Within MACE-MPA-0 (machine-learned potential), Ru3Ir4Co in Amm2 (+1.5% axial strain in the [100] direction) is found to have an average volume per atom of 14.0 A^3/atom.

CuAg7 in Fm-3m ((100) plane strained biaxially by +1%) was studied in EAM (force field), where its average volume per atom equals 16.7 A^3/atom.

Within HSE06, Co4Fe3Ni in P-4m2 (at p = 6 GPa) is found to have an average DOS within approximately ±0.2 eV of the Fermi level of 0.344 states/eV per atom, a spin polarisation near the Fermi level of -45.79 % and a maximum local spin moment of 3.088 μ_B.

MnFe3Co2Pt4 in Pmm2 was studied in optB86b-vdW, where its magnetic moment equals 1.67 Bohr magnetons per atom.

AgAlTe2 in I-42d (at 3 GPa) was studied in r²SCAN, where its average volume per atom equals 29.0 A^3/atom. As measured, AgAlTe2 (I-42d) at ambient pressure has a volume of 29.31 Å³/atom (diffraction).

Within r²SCAN, Ca2TcO4 in I4/mmm is found to have an optical reflectance for 589 nm light of 10.08 %, a n at 589 nm of 0.546, a k (589 nm) of 0.198, a n at 193 nm of 2.088 and a k (193 nm) of 0.955.

Within HSE06+D3, C18H10Cl2O2Se2 in P-1 (at p = 1 GPa) is found to have a calculated lowest direct bandgap of 1.827 eV.

C10H10F6ClN2P in C2/m was studied in rVV10 (remark: doubtful), where its CBM effective mass equals 3.72 m_0.

Cs2FeBrF6 in I4/mmm (+1.2% axial strain in the [110] direction) was studied in HSE06, where its average volume per atom equals 20.8 A^3/atom.

Within GGA-PBEsol, KCaNb2O6 in Cmmm ([010]–[001] shear strain: +3%) is found to have an average DOS within approximately ±0.2 eV of the Fermi level of 0.175 states/eV per atom, an energy relative to the unstrained structure of 2.586 meV atom⁻¹ and a shear stress component of 2.291 GPa.

Within SCAN, Co2GaGe in Fm-3m (+0.75% axial strain in the [111] direction) is found to have a magnetic moment of 0.36 Bohr magnetons per atom.

Li2ThBi2 in P-3m1 (at p = 2 GPa) was studied in GGA-PBEsol, where its calculated lowest direct bandgap equals 0.800 eV.

Within GGA-PBEsol, CsNiF3 in Pm-3m (remark: not the ground state) is found to have an E_form of -2.05 eV/atom.

Within PET-OMat-S (machine-learned potential), ZnY2Pd3 in P4/mmm (remark: without LO-TO splitting) is found to have a highest optical phonon frequency at Γ of 177 cm-1.

Within HSE06+D3(BJ), FeNb2S6 in Cc (remark: doubtful: it includes the strain energy of another functional's geometry) is found to have an E_form of -0.95 eV/atom.

Within vdW-DF2, AgBi2 in P-3m1 is found to have an average volume per atom of 33.1 A^3/atom.